{"formula": "D023 MnPd3", "sg": "I4/mmm", "case": "-1% biaxial strain in the (100) plane", "xc": "r²SCAN", "average volume per atom [Å3/atom]": 14.9, "experiment": "unstrained MnPd3 (I4/mmm): volume = 14.83 Å³/atom (diffraction)"}
{"formula": "Cs2NiBrCl5", "sg": "I4mm", "xc": "PET-OMat-S (machine-learned potential)", "average volume per atom [Å3/atom]": 32.2}
{"formula": "Y5HfN6", "sg": "C2/m", "case": "at 5 GPa", "xc": "HSE", "average volume per atom [Å3/atom]": 13.5}
{"formula": "Ca4MgCdP2As2", "sg": "Cm", "case": "+0.5% biaxial strain in the (001) plane", "xc": "HSE", "average volume per atom [Å3/atom]": 24.9}